Calculated properties

1. Tl₄PbTe₃ [I4/mcm, #140]: HSE06+D3 formation energy from the elements -0.35 eV/atom
2. orthorhombic perovskite NdScO₃, on the r2SCAN structure: DD-r2SCANH (remark: 4f levels left out) computed band gap 7.02 eV; vs expt.: NdScO3 (Pnma): band gap = 5.52 eV (film, ellipsometry)
3. Co₂B [I4/mcm, #140]: rev-vdW-DF2 μ_spin(Co) 1.00 Bohr magnetons; vs expt.: ordered moment = 0.76 μB (tetragonal I4/mcm, for Co, magnetization)
4. SbSeI [Pnma]: DFT-r2SCAN cell parameter a 9.051 Å, b-axis lattice constant 4.170 Å, lattice parameter c 10.827 Å; vs expt.: a = 8.698, b = 4.127, c = 10.412 Å (structure determination, on the paper's own axes)
5. W₅B₂₁ [P6₃/m, #176]: BEEF-vdW bulk modulus B0 282 GPa
6. Co2FeGa [Fm-3m]: rev-vdW-DF2 magnetic moment per atom 1.25 Bohr magnetons per atom; vs expt.: saturation moment per atom = 1.26 μB
7. HoN [Fm-3m]: HSE06+D3 (remark: 4f levels left out) computed min. direct gap 1.25 eV; vs expt.: HoN (Fm-3m): smallest direct gap = 1.48 eV (film, optical spectroscopy)
8. CaSnO₃ [Pnma, #62]: DFT-r2SCAN C33 265 GPa, C44 80.7 GPa, C66 99.4 GPa
9. ReB4 [P63/mmc]: HSEsol polycrystalline shear modulus G 262 GPa, Young's modulus (isotropic average) 626 GPa, Poisson's ratio of a randomly oriented polycrystal 0.196, C11 641 GPa, C12 141 GPa, C13 124 GPa
10. Y₅Pb₃ [P6₃/mcm, #193]: DFT-PBE mean atomic volume 29.7 Å3/atom
11. monoclinic CuF₂: revPBE (remark: in its own antiferromagnetic order) magnetic moment per atom 0.00 Bohr magnetons per atom
12. Nb₃Se₅Cl₇ [P2₁/m, #11], on the r2SCAN+rVV10 structure: DFT-HSE06 (remark: it relaxed far from the starting structure) computed band gap 2.00 eV; vs expt.: band gap = 1.49 eV (monoclinic, 300 K)
13. antifluorite Mg₂Ge [Fm3̄m, #225]: SCAN mean atomic volume 21.3 Å3/atom
14. stannite-type Cu₂ZnSnSe₄: vdW-DF3-opt2 mean atomic volume 23.4 Å3/atom; vs expt.: volume = 22.93 Å³/atom (diffraction)
15. EuGa₂Se₄ [Fddd, #70]: DFT-HSE06 cell parameter a 12.819 Å, b-axis lattice constant 21.508 Å, lattice parameter c 21.912 Å; vs expt.: a = 12.736, b = 21.336, c = 21.579 Å (diffraction, on the paper's own axes)
16. K₂O₂ [Cmce, #64]: BEEF-vdW formation energy from the elements -1.10 eV/atom; vs expt.: formation enthalpy = -494.1 kJ/mol (298.15 K)
17. B2 CsCl: revPBE cell parameter a 4.346 Å; vs expt.: a = 4.11 Å (CsCl type, 298 K)
18. Ag5SbS4 [Cmc21]: r2SCANh mean atomic volume 21.3 Å3/atom; vs expt.: volume = 21.06 Å³/atom (diffraction)
19. ZnMn2O4 [I41/amd]: revTPSS cell parameter a 5.715 Å, lattice parameter c 9.287 Å; vs expt.: a = 8.087 Å (tetragonally distorted spinel)
20. In4Te3 [Pnnm], on the r2SCAN+rVV10 structure: TASK computed band gap 0.63 eV; vs expt.: band gap = 0.46 eV
21. Be [P6₃/mmc, #194]: PBE+D3 (remark: without LO-TO splitting) highest phonon wavenumber at q = 0 (without LO–TO splitting) 753 cm⁻¹
22. scheelite-type SrWO₄: AM05 cell parameter a 5.434 Å, lattice parameter c 11.960 Å; vs expt.: a = 5.411, c = 11.924 Å (tetragonal)
23. cubic spinel CdIn₂O₄: r2SCANh cell parameter a 9.172 Å; vs expt.: a = 9.167 Å (spinel)
24. BiCuOSe [P4/nmm, #129]: vdW-DF3-opt2 polycrystalline shear modulus G 33.1 GPa, Young's modulus (isotropic average) 87.5 GPa, Poisson's ratio of a randomly oriented polycrystal 0.323, C11 146 GPa, C12 64.7 GPa, C13 60.7 GPa; vs expt.: Young's modulus = 76.5 GPa (298 K), Poisson's ratio = 0.25 (298 K)
25. rhombohedral CrBr₃: PBE0 (remark: the highest polar mode's) TO phonon frequency at Γ 313 cm⁻¹
26. aragonite CaCO₃: HSEsol mean atomic volume 11.0 Å3/atom; vs expt.: volume = 11.35 Å³/atom (diffraction)
27. LaAgSb₂ [P4/nmm, #129]: r2SCAN+D4 cell parameter a 4.389 Å, lattice parameter c 11.011 Å; vs expt.: a = 4.391, c = 10.848 Å (tetragonal ZrCuSi2-type, powder XRD)
28. NdFeO3 [Pnma], on the r2SCAN+U structure: PBEsol-1/2 (remark: 4f levels left out) computed band gap 1.70 eV; vs expt.: optical gap = 2.06 eV (orthorhombic)
29. alpha-KHF₂ [I4/mcm, #140]: r2SCAN+D3 formation energy from the elements -2.46 eV/atom; vs expt.: formation enthalpy = -927.7 kJ/mol (298.15 K)
30. tremolite Ca₂Mg₅Si₈O₂₂(OH)₂: RPBE εs 7.3; vs expt.: static permittivity = 8 (tremolite, 298 K)
31. Cr₅B₃ [I4/mcm, #140]: PBE0 μ_spin(Cr) 2.22 Bohr magnetons
32. La₁₀OSe₁₄ [I4₁/acd, #142]: revTPSS computed min. direct gap 1.62 eV